DFT results

Compound; Space group; Method; Volume per atom [A^3/atom]; observed
Ru2Ir; P6_3/mmc, No. 194; GGA-PBEsol; 13.6; -
CuBe2AlSe4; I-4, No. 82; r²SCAN; 19.3; -
Ti3V2O11; C2/c, No. 15; r2SCAN+U; 10.3; -
WRe2C2; P6_3/mmc, No. 194; r²SCAN; 11.1; -
L10 FeNi; P4/mmm; r²SCAN; 11.2; volume 11.49 Å³/atom (diffraction)
Ag3Ru4Te8Cl3; Pmn2_1, No. 31; r²SCAN; 22.5; -
Cu2MoO4; I-4, No. 82; r2SCAN+U; 13.8; -
PtS; P6222; r²SCAN; 17.1; PtS (P42/mmc): volume 18.36 Å³/atom (diffraction)
Cu2SCl; R3m, No. 160; r²SCAN; 18.5; -
BiC2H2TeCl; P3; rev-vdW-DF2; 18.5; -
MgAgAu14; P4/mmm, No. 123; r2SCAN+rVV10; 17.1; -
LaAg4Cd7; I41/a; r²SCAN; 21.3; -
CuTaWSe4; Pmn21; r²SCAN; 19.9; -
CsNaPdP2; Cmcm, No. 63; r2SCAN+rVV10; 24.8; -
ThRh2Zn; P4/mmm; GGA-PBEsol; 17.3; -
CaAl2Si2O8; P-3c1, No. 165; r²SCAN; 12.8; CaAl2Si2O8 (P-1): volume 12.86 Å³/atom (diffraction)
YCuGaSi; Cmcm, No. 63; r²SCAN; 17.4; -
Pt2Cu; P6_3/mmc, No. 194; r²SCAN; 14.2; -
TlPbCuSiO4; P2_1/c, No. 14; r2SCAN+U; 17.3; -
La4Se4I; I4/m, No. 87; r2SCAN+rVV10; 32.0; -
SrHgO2; R-3m, No. 166; r²SCAN; 20.2; SrHgO2 (P3221): volume 20.14 Å³/atom (diffraction)
half-Heusler TaRuSb; -; r²SCAN; 19.4; -
ZnInGaGeAs4; Pc, No. 7; HSE06; 24.1; -
LaRhC; P4_2/mmc, No. 131; r²SCAN; 19.0; -